Simulation summary

Q: What does PET-MAD-S 1.6 (machine-learned potential) give for ordered HfTa0.5Nb0.5Ge (Immm)?
A: The mean atomic volume is 18.2 Å3/atom.

Q: What does r²SCAN give for Ba3SrNb2O9 (P-3m1)?
A: The mean atomic volume is 15.7 Å3/atom.
Measurements on Ba3SrNb2O9 (P63/mmc) find a volume of 16.33 Å³/atom (diffraction).

Q: What does HSE06 give for Zn4Ga (C2/m)?
A: The mean atomic volume is 15.8 Å3/atom.

Q: What does MACE-MPA-0 (machine-learned potential) give for MgY2S3 (I4/mmm)?
A: The mean atomic volume is 20.4 Å3/atom.